Formula  Symmetry  Case  Theory  Cell volume per atom [A^3/atom]  expt.
VCuBr₂F  P2/m  -  DFT-LDA  19  -
OsBC  P-6m2  -  GGA-PBE  9  -
ScGaN₂  R3̄m  -  MACE-MPA-0 (machine-learned potential)  11  -
NbZrC₂  P4/mmm  -  GGA-PBEsol  12  -
Mg₃Pd₃As₄  P4̄3m  ε_[111] = -0.8%, uniaxial  GGA-PBEsol  21  -
CaH₁₂O₆Br₂  P321  -  GGA-PBEsol  10  volume = 11.04 Å³/atom (diffraction)
CaY₂CrO₆  R3̄  -  GGA-PBEsol  12  -
hexagonal diamond Si  P6₃/mmc  +2.4% biaxial strain parallel to (0001)  SevenNet-0 (machine-learned potential)  21  unstrained Si (Fd-3m): volume = 20.02 Å³/atom (298 K, diffraction)
Na₅AuSb₂  R3̄m  -  MACE-MPA-0 (machine-learned potential)  28  -
SrNbO₂Se  P4/mmm  -  AM05  17  -
Ta₂Nb₃TiC₆  Pm  ε_[010] = -2.4%, uniaxial  GGA-PBEsol  11  -
SbNbP₂Cl₂  P6̄m2  P = 2 GPa  PBE+D3(BJ)  22  -